DFT results

crystal  space group  system  functional  remark  result  experiment
LiCrO2  C2/m  neutral Cr-on-Li antisite defect, 32-atom simulation cell  DFT (PBE)  doubtful: the moment doesn't fit the electron count, so bands are partly filled on this k-mesh  net spin magnetic moment per cell 3.921 μB; highest spin magnetic moment among all atomic sites 3.465 μB  -
ordered In0.5Ga0.5AlO3  Cm  -  DFT (PBE)  -  formation enthalpy -2.3 eV atom⁻¹  -
Li2GeO3  Cmc21  (100) surface, 14.4 Å film  HSE06@PBE  -  calculated Eg (direct) 5.592 eV  bulk Li2GeO3 (Cmc21): optical gap = 6.0 eV
alpha-cristobalite SiO2  P41212  (001) surface, 7.0 Å film  HSE06@PBE  -  calculated Eg (direct) 5.499 eV  bulk SiO2 (P42/mnm): optical gap = 8.75 eV (single crystal, 290 K, optical absorption threshold)
CoFe  Pm-3m  (110) surface, 4.0 Å film  DFT (PBE)  doubtful: it includes the strain energy of another functional's geometry  surface energy σ 2.3 J/m²  -
W  -  (001) thin film, approx. thickness 14 Å, Ti instead of the outermost W  DFT (PBE)  -  density of states within about 0.2 eV of the Fermi energy 0.802 states/eV per atom  -
CdZn5Se5Te  Cm  -  PET-OMat-S+D3(BJ) (machine-learned potential)  -  formation enthalpy -0.6 eV atom⁻¹  -
ordered ZnS0.2Se0.6Te0.2 (0 1 0) surface  Imm2  4.0 Å thin film  DFT (PBEsol)  -  ionization potential 5.3 eV  -
AlB2 (11-20) surface  P6/mmm  6.0 Å thin film  SevenNet-0 (machine-learned potential)  -  surface energy σ 1.4 J/m²  -
Li2CuVS4  P-42m  -  DFT (PBEsol)  -  volume 23 A^3/atom  -
CsNa2BO3 (1 0 0) surface  Pmmn  5.9 Å thin film  DFT (PBE)  -  nearest-neighbor distance averaged over all atoms 1.846 Å; z_max − z_min of the slab's atomic positions 5.276 Å; closest atom–atom distance 1.377 Å  -
HfNF (0 0 1) surface  P-1  15.9 Å thin film  HSE06@PBE  -  calculated Eg (direct) 3.326 eV  -